Simulation summary

Compound, Symmetry, Theory, Result, expt.
double perovskite Ba2FeMoO6, Fm-3m, GGA-PBE, "volumetric mass density 6.457 g/cm3; average distance from each atom to its closest neighbor 2.158 Å; unit cell dimension a 8.130 Å; ⟨dNN⟩ (Fe site, 6-fold coordination) 2.105 Å", a = 8.075 Å (298 K)
LaGa₂ intermetallic, P6/mmm, rev-vdW-DF2, mean atomic volume 23.9 A^3/atom, "volume 23.72 Å³/atom (293 K, diffraction)"